DFT results

## In2SbCl (P-6m2), sheet, 2 layers
HSE06 hybrid DFT results
calculated band gap E_g: 0.0 eV

## 3R-AgCrO2, substitutional Pb impurity at the Ag site (PbAg), site fraction 1/7
LDA+U results
remark: not the ground state; doubtful: the moment doesn't fit the electron count, so bands are partly filled on this k-mesh
calculated width of the largest electronic gap close to E_F: 0.601 eV
calculated highest occupied to lowest unoccupied eigenvalue gap: 0.000 eV
lab value: undoped AgCrO2 (R-3m): band gap 1.68 eV

## KNa2SbS4 (I-42m), (001) surface, 3.9 Å film
GGA-PBE results
E_vac − E_CBM: 3.5 eV

## MoSTe (Cm), atomically thin sheet, 2L
HSE06@PBE results
valence band maximum below the vacuum level: 5.0 eV

## HfZr2N3 (Immm), (010) face, 6.8 Å thick
DFT-LDA results
work function φ: 2.5 eV

## Cu3Zn (R-3m)
MACE-MPA-0 (machine-learned potential) results
volume: 13 Å³/atom

## zinc-blende CdTe, (110) face, 13.6 Å thick
HSE06@PBE results
calculated band gap E_g: 2.0 eV
lab value: bulk CdTe (F-43m): band gap 1.44 eV

## Hf3SeS5 (P31m)
PBE+D3(BJ) results
lowest zone-center optical phonon frequency (negative if imaginary): 56.71 cm⁻¹

## InGa5P3As3 (Pm)
GGA-PBEsol results
unit-cell parameter a: 6.884 angstrom
b-axis lattice constant: 3.975 angstrom
c-axis length: 9.738 angstrom
D_calc: 4.868 g/cm3
avg. NN distance r_NN: 2.391 angstrom
lattice parameter β (conventional cell): 90.06 °

## ZrO2 (P42/nmc), N substituting for O, 1 in 16
r2SCAN meta-GGA results
net spin magnetisation per cell: 1 μB
maximum local spin moment: 0.564 μB

## rock-salt AgCl (Fm-3m), substitutional Pb impurity at the Ag site (PbAg), site fraction 1/16
PBEsol+D3(BJ) results
calculated width of the largest electronic gap close to E_F: 1.135 eV
calculated highest occupied to lowest unoccupied eigenvalue gap: 0.000 eV
lab value: undoped AgCl (NaCl structure, Fm-3m): band gap 3.25 eV (indirect, at low temperature)

## HfZr2TiN4 (R3m), substitutional Ta impurity at the Zr site (TaZr) (site 1 of 2), 12.5% Ta substitution
LAK results
electronic DOS in a window of about ±0.4 eV centered on the Fermi energy: 0.345 states/eV per atom

## Pb2Si3C5 (C2)
DFT-LDA results
remark: doubtful: it includes the strain energy of another functional's geometry
ΔE_f: 0.5 eV per atom

## ZnSe (P6422), neutral H interstitial (H_i), zinc-rich, 24 atoms/cell
PET-OMAD-S+D3(BJ) (machine-learned potential) results
formation energy: 1.2 eV

## In4Al4P4Sb3As (R3m), substitutional Pb impurity at the In site (PbIn) (next to 3 P and 1 Sb), site fraction 1/8
GGA-PBE results
substitutional energy: 1.2 eV

## monoclinic Li2ZrO3 (C2/c), (010) face, 9.1 Å thick
MACE-MPA-0 (machine-learned potential) results
surface formation energy: 2.1 J/m²

## Rh2Bi (Fm-3m)
r2SCAN meta-GGA results
electronic DOS in a window of about ±0.4 eV centered on the Fermi energy: 0.469 states/eV per atom

## YNbO4 (P21)
GGA-PBE results
calculated minimum direct energy gap: 3.118 eV
lab value: YNbO4 (monoclinic fergusonite, C2/c): band gap 4.56 eV (powder, 300 K, diffuse reflectance)

## AlInGa4N6 (Cm)
GFN1-xTB (tight binding) results
volume: 13 Å³/atom

## CdAsSe3 (R-3)
rVV10 results
elastic constant C44: 9.09 GPa
highest Gamma-point phonon wavenumber of the calculated cell: 265.2 cm⁻¹
Poisson's ratio from the Hill-averaged bulk and shear moduli: 0.300

## SiGe (P-6m2), (11-20) face, 5.9-Å-thick slab passivated with hydrogen
GGA-PBE results
remark: doubtful: it includes the strain energy of another functional's geometry
γ (relative to bulk and molecular H2): 0.244 J/m²

## Zn2Cd3S4Te (I-4m2)
PET-OMat-S (machine-learned potential) results
volume: 25 Å³/atom

## NiAs-type CrTe (P63/mmc), I substituting for Te, 5.56% I
GGA-PBEsol results
unit-cell parameter a: 4.054 angstrom
c-axis length: 5.987 angstrom
average nearest-neighbor distance at the 6-coordinate dopant site: 2.869 angstrom
change in cell volume per atom: 1.213 %

## SrAl2Si2 (P-3m1)
GGA-PBE results
electronic DOS in a window of about ±0.4 eV centered on the Fermi energy: 0.124 states/eV per atom